{"formula": "Pd7Li3", "sg": "C2/m", "case": "on the lattice of Ni7Li3", "xc": "PBEsol", "computed band-gap energy [eV]": 0.00}
{"formula": "tetragonal Al4Ni5Mo", "sg": "P4/mmm", "case": "+0.5% equibiaxial strain in (001)", "xc": "HSE06", "computed band-gap energy [eV]": 0.00}
{"formula": "monoclinic RuPbO3", "sg": "P2_1/m", "case": "pressure: 8 GPa", "xc": "r2SCANh", "computed band-gap energy [eV]": 0.82}
{"formula": "triclinic PtHfSe4", "sg": "P1", "xc": "B1WC", "computed band-gap energy [eV]": 1.13}
{"formula": "tetragonal SrCsP", "sg": "P4/nmm", "xc": "PBEsol", "computed band-gap energy [eV]": 1.24}
{"formula": "Cs2Na2Mg4Sb3As", "sg": "I4mm", "xc": "HSE06", "computed band-gap energy [eV]": 1.25}
{"formula": "tetragonal CuSr2O2Cl2", "sg": "I4/mmm", "xc": "PBEsol+DMFT", "computed band-gap energy [eV]": 1.49, "measured": "optical gap = 2.0 eV (roughly, at the peak of the charge-transfer exciton, at an unstated temperature, from the optical absorption spectrum)"}
{"formula": "monoclinic C10H8Br2Fe", "sg": "P2_1", "case": "pressure: 3 GPa", "xc": "HSE12s", "computed band-gap energy [eV]": 5.47}
{"formula": "monoclinic Sc4AsSb2Bi", "sg": "P2/m", "case": "pressure: 1.5 GPa", "xc": "HSE06", "computed band-gap energy [eV]": 0.00}
{"formula": "trigonal Ga2Zn2YLa", "sg": "P-3m1", "xc": "HSE03", "computed band-gap energy [eV]": 0.00}
{"formula": "monoclinic Sn2H2Cl4", "sg": "P2_1/c", "xc": "evGW0@r2SCAN", "computed band-gap energy [eV]": 5.89}
{"formula": "B2 RuV", "sg": "Pm-3m", "case": "pressure: 4 GPa", "xc": "HSE06", "computed band-gap energy [eV]": 0.00, "measured": "RuV (CsCl type, Pm-3m) at ambient pressure: band gap = 0 eV (a metal, no gap)"}
{"formula": "tetragonal Al8Ir", "sg": "I4/mmm", "xc": "LDA", "computed band-gap energy [eV]": 0.00}
{"formula": "cubic CoRu2Si", "sg": "F-43m", "case": "in the Fe2CoSi lattice", "xc": "LDA", "computed band-gap energy [eV]": 0.00}
{"formula": "monoclinic Zn3MgHg2S6", "sg": "Pm", "xc": "PBE0-1/3", "computed band-gap energy [eV]": 3.11}
{"formula": "cubic TiSnPb2O6", "sg": "Fm-3m", "case": "+1.5% equibiaxial strain in (001)", "xc": "PBEsol", "computed band-gap energy [eV]": 2.32}
{"formula": "orthorhombic Ni2CoFe4", "sg": "Fmm2", "case": "biaxially strained by +3% in the (001) plane, cell otherwise fixed", "xc": "PBEsol", "computed band-gap energy [eV]": 0.00}
{"formula": "cubic PtTlF3", "sg": "Pm-3m", "xc": "HSE06", "computed band-gap energy [eV]": 0.00}
{"formula": "tetragonal Ga2MgTe4", "sg": "I422", "case": "pressure: 2 GPa", "xc": "r2SCAN+D3(BJ)", "remark": "doubtful: the gap is so narrow that the bands may be crossed or inverted", "computed band-gap energy [eV]": 0.04}
{"formula": "MnFePd2", "sg": "I4/mmm", "xc": "HSE06", "remark": "not the ground state", "computed band-gap energy [eV]": 0.00}
{"formula": "orthorhombic TiTe5", "sg": "Cmmm", "xc": "HSE03", "computed band-gap energy [eV]": 0.00}
{"formula": "HfTiMo2O10", "sg": "P-1", "xc": "HSE06", "computed band-gap energy [eV]": 3.81}
{"formula": "Si2CO6", "sg": "C2", "case": "+1.5% biaxial strain in the (001) plane", "xc": "r2SCAN+D3(BJ)", "computed band-gap energy [eV]": 7.08}
{"formula": "tetragonal Al3PAs2", "sg": "I-4m2", "xc": "HSE06", "computed band-gap energy [eV]": 2.13}